SnSe2O6 in Pa-3, no. 205
functional: B3LYP
calculated energy gap: 4.50 eV

AuCu3-type LaPb3
functional: GGA-PBE
cell volume per atom: 30.8 Å³ per atom
experiment: volume 30.16 Å³/atom (diffraction)

Ga6PN5 in P31m, no. 157
functional: GGA-PBEsol
lowest zone-center optical phonon frequency (negative if imaginary): 120.1 cm⁻¹
one-third of the trace of the high-frequency dielectric tensor: 7.073
polarization-averaged long-wavelength refractive index: 2.659

Mg2SnSiO6 in R3, +2.4% uniaxial strain along [0001]
functional: HSEsol
calculated energy gap: 4.98 eV